First-principles data

Q: What does r²SCAN give for cubic TiAuIn (F-43m)?
A: The mean atomic volume is 20.8 A^3/atom.

Q: What does MS-B86bl give for cubic AgSn$_2$ (Fm-3m) ((111) plane strained biaxially by -1.6%) (remark: doubtful)?
A: The average Fermi velocity is 10.59 10⁵ m/s and the strain energy per atom is 0.222 meV/atom.

Task: estimate the DD-RSH-CAM result for monoclinic GaAl$_3$N$_4$ (C2/m) (pressurized to 8 GPa).
Answer: calculated VBM–CBM gap 5.67 eV
Experiment gives Al0.75Ga0.25N (alloy, wurtzite, P63mc) a band gap of 5.25 eV (film, 300 K, deep-UV photoluminescence).

Task: estimate the PBEsol result for rhombohedral Ti$_3$N$_2$ (R-3m) (at the lattice parameters of Hf$_3$N$_2$).
Answer: frequency of the lowest Γ-point optical mode (negative values denote imaginary frequencies) 121.2 cm⁻¹